## Ba₂FeNbO₆ (P4/mmm), P4/mmm ordering, 33% unlike pairs
DFT-HSE06 results
remark: not the ground state
net magnetization: 0.50 μB/atom

## Co₃RuSi₄ (R3)
DFT-PBE results
net magnetization: 0.12 μB/atom

## Co₂VSi (Fm3̄m)
RPBE results
net magnetization: 0.75 μB/atom

## LiFeC₂O₆ (R32), under uniaxial strain of +1.5% in the [0001] direction
PBE+U results
net magnetization: 0.50 μB/atom

## ZrMnC (I-4m2)
DFT-PBE results
net magnetization: 0.75 μB/atom

## RhCo₄Ag (P6̄), biaxially strained by +4.5% in the (101̄0) plane
DFT-PBEsol results
net magnetization: 1.34 μB/atom

## Heusler Ru₂FeSi
DFT-PBE results
net magnetization: 0.97 μB/atom

## FeNi₃B₂ (Fmm2), +3% strain along the [010] axis, no transverse cell relaxation
DFT (LDA) results
remark: not the ground state
net magnetization: 0.32 μB/atom

## rhombohedral CrBr₃, under uniaxial strain of -0.5% in the [11̄00] direction
WC results
net magnetization: 0.75 μB/atom
measured: unstrained CrBr3 (BiI3 type, R-3): saturation moment per atom 0.75 μB (saturation magnetization, easy axis c)

## CdCl2-type NiCl₂, at p = 1.5 GPa
PBE+D3(BJ) results
net magnetization: 0.67 μB/atom

## Fe₂CoPd (P4/mmm)
DFT-r2SCAN results
net magnetization: 2.06 μB/atom

## Ni (Fd3̄m)
DFT-PBE results
remark: doubtful
net magnetization: 0.52 μB/atom
measured: Ni (Fm-3m): saturation moment per atom 0.62 μB (experimental value quoted from the CRC Handbook)

## TiAu (Pmma), at p = 9 GPa
SCAN results
net magnetization: 0.48 μB/atom

## SrPbRu₂O₆ (I4̄2m)
r2SCAN+rVV10 results
net magnetization: 0.40 μB/atom

## α-Co₂Si
DFT (LDA) results
net magnetization: 0.05 μB/atom

## NiFe (Pm-3m), at 7.5 GPa
LAK results
net magnetization: 1.92 μB/atom
measured: Fe0.5Ni0.5 (alloy, Fm-3m) at ambient pressure: saturation moment per atom 1.69 μB (experimental value quoted from Swartzendruber et al.)